Calculated properties

* C16H11BrO (P21/c, monoclinic): rSCAN calculated band gap 2.09 eV
* Ge2SiTi6 (P-62m, hexagonal): r²SCAN calculated band gap 0.00 eV
* Ag3Br8Cu (R-3m, rhombohedral), under an applied pressure of 2 GPa: HSE calculated band gap 0.00 eV
* Ag3SiTe4 (I-42m, tetragonal), using the Cu3SiTe4 cell parameters: HSE calculated band gap 0.00 eV
* Sc3PTe2 (C2/c): GGA-PBEsol calculated band gap 0.00 eV
* Cd2In3MnZn (C2/m, monoclinic): HSE calculated band gap 0.00 eV
* cinnabar cadmium telluride, +2.4% shear, axes [11-20] and [0001]: HSE (remark: doubtful) calculated band gap 0.86 eV; vs experiment: unstrained CdTe (cubic, F-43m): band gap = 1.45 eV
* VPdGa (P63/mmc): HSE (remark: not the ground state; doubtful) calculated band gap 0.00 eV
* Hf2S10SnV2 (P-3m1, trigonal): r²SCAN+rVV10 calculated band gap 0.00 eV
* HgS2Te3Zn4 (R3m, rhombohedral): BEEF-vdW calculated band gap 0.00 eV
* In3Ir3NbTa2 (Amm2, orthorhombic): TM calculated band gap 0.00 eV
* NbS3Se5W3 (P3m1, trigonal), under an applied pressure of 3 GPa: HSE06+D3(BJ) calculated band gap 0.00 eV
* AgLaO4Ti (P4/nmm, tetragonal), under an applied pressure of 12 GPa: WC calculated band gap 1.71 eV
* Nb2Ir2GaBi (I-42d): HSE calculated band gap 1.10 eV
* ScRh4Ga3 (R-3m): HSE calculated band gap 0.00 eV
* Al4Ni2TiW (Pmm2, orthorhombic): HSE calculated band gap 0.00 eV
* Cl6FeKY (P312, trigonal): CAM-B3LYP (remark: doubtful: the run may have ended in a false, metastable or unconverged electronic or spin state) calculated band gap 3.04 eV
* carbon diselenide (R-3c, rhombohedral), under an applied pressure of 1 GPa: r²SCAN calculated band gap 2.30 eV
* Bi2ClS4Y (C2/m, monoclinic), under an applied pressure of 1 GPa: r²SCAN calculated band gap 2.04 eV
* C4H10N2O4 (P212121), -0.5% biaxial strain in the (001) plane: LDA calculated band gap 4.75 eV; vs experiment: unstrained C4H10N2O4 (P212121): optical gap = 5.1 eV (single crystal, UV-vis absorbance and diffuse reflectance edge)
* TiNiAl4 (P2/c): HSE12 calculated band gap 0.00 eV
* Fe3B (Pnma), +1.5% uniaxial strain along [001], other dimensions held: GGA-PBEsol calculated band gap 0.00 eV
* CMgMoNb (P-3m1, trigonal): r²SCAN calculated band gap 0.00 eV
* As2CK2 (I4/mmm, tetragonal): r²SCAN calculated band gap 1.51 eV
* Cr2NiCu (P4/mmm): HSE12 (remark: doubtful: it relaxed to a cell whose proportions differ from the given one's by over 8%) calculated band gap 0.00 eV
* LuO3Y (Pnma, orthorhombic), +1.5% isotropic strain within the (100) plane: GGA-PBEsol calculated band gap 4.04 eV
* V3Se (I-42m), +4.5% uniaxial strain along [001], other dimensions held: HISS calculated band gap 0.00 eV
* LaO4SrV (I4mm, tetragonal): HSE (remark: doubtful: the cells may be in different spin or electronic states, so their differences needn't come from the stated change) calculated band gap 0.91 eV
* La2O2PdSb2Zn (P-4m2, tetragonal): MS-PBEl calculated band gap 0.00 eV
* TiFeO3 (R-3c): LDA (remark: not the ground state) calculated band gap 0.00 eV
* Cu2Ga2S5Zn (Cm, monoclinic), -1.2% isotropic strain within the (010) plane: HSE calculated band gap 1.75 eV
* iron antimonate (I41/a, tetragonal), under an applied pressure of 6 GPa: HSE12 calculated band gap 3.61 eV